Calculated properties

- Si2GeC (space group P-4m2): rSCAN electronic DOS in a window of about ±0.4 eV centered on the Fermi energy 0.121 states/eV per atom
- beta-tin Si, (001) surface plane, 6.6 Å slab: SCC-DFTB (tight binding) surface energy σ 0.91 J/m2; vs measured: Si (Fd-3m): surface energy 1.24 J/m²
- tetragonal WSi2: DFT-PBEsol V/N 13.4 Å³/atom; vs measured: volume 13.48 Å³/atom (diffraction)
- C40 TaGe2, (0001) surface plane, 17.9 Å slab: DFT-r2SCAN surface energy σ 1.84 J/m2